demicheleite-(Cl) (bismuth sulfide chloride), uniaxial strain ∥ [010]: -1.5% / HSE06@PBE / theoretical band gap: 2.47 eV; vs observed: unstrained BiSCl (SbSI type, Pnma): band gap 1.89 eV
GaIn₃As₄ in P-43m, uniaxial strain ∥ [111]: +0.8% / r2SCAN / theoretical band gap: 0.00 eV; vs observed: unstrained GaIn3As4 (alloy, F-43m): band gap 0.57 eV (13 K, photoluminescence)
K2Na3Br5 in I4/mmm / PBE / theoretical band gap: 4.14 eV
NbTi₂Zr₄N₇ in R-3m / PBEsol / theoretical band gap: 0.00 eV
Ge₂SiN₄ in Pm / PBE / theoretical band gap: 3.03 eV
Al₄ScBN₆ in P3m1 / PBE / theoretical band gap: 2.65 eV
BiNbBaNaO₆ in F-43m, at 12 GPa / PBE / theoretical band gap: 0.00 eV
FeSi2 in Fm-3m / PBE / theoretical band gap: 0.00 eV; vs observed: FeSi2 (β, Cmce): band gap 0.85 eV (direct, approximate)
SnHfPb₂O₆ in P4/mmm / HSE06@PBE / theoretical band gap: 3.63 eV
In₆Te₇ in P2₁/m, at 6 GPa / revPBE+D3(BJ) / theoretical band gap: 0.00 eV
NbGaSe₄ in P2/m, (100) biaxial strain, ε = +0.8% / PBE+D3(BJ) / theoretical band gap: 0.00 eV
cubic Laves phase Zn₂Mg / r2SCAN / theoretical band gap: 0.00 eV; vs observed: Zn2Mg (P63/mmc): band gap 0 eV (metallic, no gap)
GeSb2S2Te2 in R3m / rev-vdW-DF2 (remark: doubtful: the gap is so narrow that the bands may be crossed or inverted) / theoretical band gap: 0.12 eV
Al₂B₂N₃Sb in P3m1 / LAK / theoretical band gap: 0.00 eV
Zn₄RbAs₃ in P4/mmm, uniaxial strain ∥ [110]: +0.8% / HSE06 / theoretical band gap: 0.67 eV; vs observed: unstrained Zn4RbAs3 (P4/mmm): band gap 0.58 eV (polycrystal, Arrhenius fit of intrinsic resistivity above 595 K)
AlNbO4 in P-4m2 / PBEsol / theoretical band gap: 2.18 eV
GaAl2Sb3 in P3m1, +2.4% biaxial strain in the (10-10) plane, other dimensions held / HSE03 / theoretical band gap: 0.80 eV
LN (LiNbO₃) in Pna2₁ / PBEsol / theoretical band gap: 3.11 eV; vs observed: LiNbO3 (trigonal, R3c): band gap 4.2 eV (single crystal)
AlIn₂ScO₆ in R3 / MS2 / theoretical band gap: 2.98 eV
Al₃Ga₃P₅As in P3m1, (0001) biaxial strain, ε = +0.5% / rSCAN / theoretical band gap: 1.61 eV
Hf₂BiLiO₆ in I-42m, at 16 GPa / SCAN / theoretical band gap: 2.58 eV
SnGeO2, sheet / HSEsol / theoretical band gap: 2.83 eV
In₅P₄As in I-4 / PBE+D3 / theoretical band gap: 0.36 eV
TiHf₃N₄ in Imm2 / r2SCAN / theoretical band gap: 0.00 eV
Zn₂Th in P6/mmm, [1-100]–[11-20] shear strain: +2.4% / WC / theoretical band gap: 0.00 eV
Al₂GaInO₆ in R3, (0001) biaxial strain, ε = -1.2% / PBEsol / theoretical band gap: 3.17 eV
CuPt-ordered GaInSb₂ in R3m, at 4 GPa / B3LYP / theoretical band gap: 0.71 eV; vs observed: Ga0.5In0.5Sb (alloy, F-43m) at ambient pressure: band gap 0.43 eV
NbTaLi₂O₆ in C2 / LDA / theoretical band gap: 3.74 eV
B2 GdMg in Pm-3m / PBE / theoretical band gap: 0.00 eV
rutile hafnia in P4₂/mnm, uniaxial strain ∥ [100]: -1% / HSE06 / theoretical band gap: 5.69 eV; vs observed: unstrained HfO2 (phase not stated): band gap 6.0 eV
AlGaO₃ in Cm / HSE06@PBE / theoretical band gap: 5.06 eV; vs observed: AlGaO3 (alloy, R-3c): band gap 6.45 eV (film, XPS energy-loss onset)
TiNaNBr in R3m, (0001) biaxial strain, ε = +3% / AM05 / theoretical band gap: 0.00 eV